How well do first-principles methods describe CsB9H14 (P-1)?

### Volume
| source | value | notes |
|---|---|---|
| DFT-r2SCAN | 10.09 Å³/atom | calculated |
| measured | 10.08 Å³/atom | diffraction |